Simulation summary

| Crystal | Space group | Case | observed | Method | Remark | Result |
|---|---|---|---|---|---|---|
| rock-salt ZnO | - | - | ZnO (P63mc): band gap = 3.4 eV | BLYP+D3 | - | computed smallest direct gap 2.139 eV |
| (001) monoclinic NiWO4 surface | #13 | 7.4 Å film | - | PBEsol | - | surface energy 1.41 J/m2 |
| (100) tetragonal B2Te5 surface | #87 | 12.0 Å film | - | PBE+D3(BJ) | - | computed smallest direct gap 0.655 eV |
| (10-11) rhombohedral AgAl surface | #166 | 7.7 Å film | - | MACE-MPA-0 (machine-learned potential) | - | surface energy 0.78 J/m2 |
| cubic Th3ScAs4 | #221 | - | - | SCAN | - | density of states within about 0.4 eV of the Fermi level 0.556 states/eV per atom |
| rhombohedral PbHgTe2 | #160 | 2D slab, 2 layers | - | PW91 | - | computed band gap 0.39 eV |
| monoclinic HfSnGe2O8 | #5 | neutral point defect H_i, 24-atom cell, from the pure elements | - | PBEsol | doubtful: it relaxed to a cell whose proportions differ from the given one's by over 8% | formation energy 1.52 eV |
| (100) orthorhombic CsAuO surface | #63 | 11.6 Å film | - | PBE | - | computed smallest direct gap 1.187 eV |
| CdI2 | - | point defect Ga_Cd in a sheet, 1 in 12 | - | rSCAN | doubtful: it includes the strain energy of another functional's geometry | substitution energy 1.25 eV |
| monoclinic NbVO5 | #8 | - | - | r²SCAN | - | volume 13.1 Å³/atom |
| triclinic InAl3B2As6 | #1 | - | - | HSE06@PBE | - | computed band gap 0.99 eV |
| zinc-blende AlAs | F-43m | (110) surface, 6.1 Å film | AlAs (zincblende, F-43m): electron affinity = 3.51 eV (298 K) | PBE | - | electron affinity 5.02 eV |
| Li2Te | - | (111) thin film, about 11 Å thick | - | HSE03 | - | electron affinity 1.61 eV |
| hexagonal NbWS2Se2 | #187 | - | - | PBE+D3(BJ) | - | lattice constant a 3.274 Å; lattice constant c 12.41 Å |
| β-Si3N4 | - | point defect O_N (site 2 of 2), 12.5% O | - | PBEsol | - | lattice constant a 7.768 Å; lattice constant c 2.904 Å; mean distance from the doped site to its 3 nearest neighbours 1.826 Å; change in volume per atom 2.646 % |
| monoclinic SeS2 | #5 | - | - | revPBE+D3(BJ) | - | volume 22.1 Å³/atom |
| (110) tetragonal RuCuAl2 surface | #123 | 4.3 Å film | - | LDA | - | mean distance to the nearest neighbour 2.529 Å; distance between the film's outermost nuclei 2.238 Å; shortest distance between two atoms 2.513 Å |
| monoclinic Sc4InN5 | #12 | - | - | PBEsol | without LO-TO splitting | highest zone-center phonon 594 cm-1 |
| orthorhombic SnS2 | #43 | - | - | r²SCAN | - | volume 28.9 Å³/atom |
| hexagonal SiC | #187 | 2D slab, 2 layers | SiC (4H, P63mc): electron affinity = 3.17 eV | LAK | doubtful | electron affinity 2.93 eV |
| (110) tetragonal CrZrN2 surface | #123 | 8.8 Å film | - | PBE | - | work function 2.82 eV |
| rock-salt ZrN | - | neutral point defect H_i, 32-atom cell, Zr-rich | - | rev-vdW-DF2 | doubtful: it includes the strain energy of another functional's geometry | formation energy 1.56 eV |
| (010) orthorhombic SnSiO4 surface | #65 | 12.7 Å film | - | CHGNet 0.3.0 (machine-learned potential) | - | surface energy 0.98 J/m2 |
| Sr2TiSnO6 | P4/mbm | (100) surface, 11.3 Å film | - | rigid-ion Morse (force field) | - | surface energy 1.66 J/m2 |